InAl₄NAs₄ in R3m, No. 160 / r²SCAN (remark: without LO-TO splitting) / ω_max(Γ): 703 cm⁻¹
HfSnS₂Te₂ in P3m1, No. 156 / rev-vdW-DF2 (remark: without LO-TO splitting) / ω_max(Γ): 281 cm⁻¹
double perovskite Ba₂ScNbO₆, at 4 GPa / r²SCAN (remark: without LO-TO splitting) / ω_max(Γ): 821 cm⁻¹
zincblende BAs / GGA-PBEsol (remark: without LO-TO splitting) / ω_max(Γ): 690 cm⁻¹ [experiment: highest zone-centre phonon 698 cm⁻¹ (zinc blende, single crystal, 294 K, Raman spectroscopy)]
TaCr₂Mn in F4̄3m, No. 216, +2.4% equibiaxial strain in (111), other strain components zero / r²SCAN (remark: without LO-TO splitting) / ω_max(Γ): 276 cm⁻¹
ScBr₃ in Pm3̄m, No. 221 / r²SCAN+D3(BJ) (remark: without LO-TO splitting) / ω_max(Γ): 178 cm⁻¹
NbPt₃ in Pm3̄m, No. 221 / r²SCAN (remark: without LO-TO splitting) / ω_max(Γ): 166 cm⁻¹
L12 TiPd₃ in Pm3̄m, No. 221, +2% equibiaxial strain in (001), other strain components zero / WC (remark: without LO-TO splitting) / ω_max(Γ): 198 cm⁻¹
TaNbCo3Ag in R3m, on the lattice of TaNbCo3Cu / r²SCAN (remark: without LO-TO splitting) / ω_max(Γ): 448 cm⁻¹
Ta₅W in P4/mmm, No. 123 / GGA-PBEsol (remark: without LO-TO splitting) / ω_max(Γ): 180 cm⁻¹
cubic antiperovskite Ca₃GeO, at 2 GPa / GGA-PBEsol (remark: without LO-TO splitting) / ω_max(Γ): 368 cm⁻¹
Al₇PAs₆ in R3m, No. 160 / PET-OMat-S (machine-learned potential) (remark: without LO-TO splitting) / ω_max(Γ): 429 cm⁻¹